Computed values

At the PBE level, rock-salt silver monoiodide shows a volume of 29 Å³/atom. As measured, AgI (P6mm) has a volume of 34.45 Å³/atom (diffraction).
At the PBEsol level, monoclinic lithium metaniobate (#14) (uniaxial strain ∥ [100]: -0.75%) shows a volume of 12 Å³/atom. Experimentally, unstrained LiNbO3 (R3c) has a volume of 10.62 Å³/atom (300 K, diffraction).
At the PBEsol level, monoclinic HfSi$_5$C$_3$Ge$_3$ (#6) shows a volume of 15 Å³/atom.
At the SevenNet-l3i5 (machine-learned potential) level, β-copper(II) diphosphate (at a pressure of 12 GPa) shows a volume of 10 Å³/atom. As measured, Cu2P2O7 (C2/m) at ambient pressure has a volume of 10.91 Å³/atom (diffraction).
At the MACE-MPA-0 (machine-learned potential) level, orthorhombic Al$_5$GaP$_6$ (#25) shows a volume of 21 Å³/atom.
According to SevenNet-0+D3(BJ) (machine-learned potential), cubic magnesium fluorozirconate has a volume of 16 Å³/atom.
According to PBE, hexagonal SnPd$_6$GeSi (#174) has a volume of 16 Å³/atom.
According to PBEsol, monoclinic palladium diphosphide (#15) (+1% biaxial strain parallel to (001)) has a volume of 17 Å³/atom.